tetragonal TlInI2 (P4/mmm) by PBEsol (remark: doubtful) → directionally averaged hole effective mass (harmonic mean) 0.242 m₀
YScO3 (R-3c) by PET-OMat-S (machine-learned potential) → volume per atom 12.8 A^3/atom
rhombohedral barium titanium oxide, under biaxial strain of +2.4% in the (0001) plane by vdW-DF-cx → directionally averaged hole effective mass (harmonic mean) 1.326 m₀, strain energy 14.81 meV atom⁻¹, half-trace of the in-plane stress tensor (compression negative) 7.240 GPa
hexagonal WMoSe2Te2 (P-6m2), under biaxial strain of +1.5% in the (0001) plane by LDA (remark: doubtful: the gap is so narrow that the bands may be inverted) → directionally averaged hole effective mass (harmonic mean) 0.596 m₀
tetragonal TiNbSi2 (P4/mmm) by LDA → electronic DOS in a window of about ±0.2 eV centered on the Fermi energy 0.594 states/eV per atom, ⟨vF⟩ 3.886 10⁵ m/s
CuAu-ordered AlGaN2 (P-4m2) by SevenNet-0 (machine-learned potential) → volume per atom 11.2 A^3/atom
AlB2-type niobium diboride, under biaxial strain of -1.2% in the (0001) plane by PBEsol → calculated band gap 0.00 eV [expt.: unstrained NbB2 (P6/mmm): band gap = 0 eV (a metal, no gap)]
orthorhombic LiGaVS4 (Imma), under biaxial strain of +3% in the (100) plane by SevenNet-l3i5 (machine-learned potential) → volume per atom 19.4 A^3/atom
trigonal Mn3Co6Ga2Ge (P-3m1) by PBE (remark: doubtful) → magnetization M 1.10 Bohr magnetons per atom
tetragonal CaPd2As2 (I4/mmm) by revPBE → electronic DOS in a window of about ±0.2 eV centered on the Fermi energy 0.398 states/eV per atom
trigonal LaYSc2O6 (P-3m1) by MACE-MPA-0 (machine-learned potential) → lowest ω_opt(Γ) (< 0 if imaginary) 81.02 cm-1
NaLiAsPN4 (I-4), +1.5% uniaxial strain along [001], other dimensions held by PBEsol (remark: doubtful) → directionally averaged hole effective mass (harmonic mean) 1.401 m₀
cubic cesium sodium indium chloride (Fm-3m), under biaxial strain of -1.6% in the (001) plane by GLLB-SC → effective mass of electrons 0.55 m₀
rock salt carborundum by r2SCAN → density ρ 4.075 g/cc, ⟨dNN⟩ 2.014 angstrom, unit-cell edge length a 4.028 angstrom, shortest interatomic distance involving Si 2.014 angstrom [expt.: SiC (α (hexagonal), P63mc): density = 3.21 g/cm³]
trigonal Al2PAs (P3m1), -1.6% uniaxial strain parallel to [0001] by GFN1-xTB (tight binding) → strain energy 2.120 meV atom⁻¹, uniaxial stress (+ tensile, − compressive) -1.981 GPa
hexagonal WMoTe4 (P-6m2), -1.6% uniaxial strain parallel to [1-100] by rVV10 → strain energy 2.403 meV atom⁻¹, uniaxial stress (+ tensile, − compressive) -1.817 GPa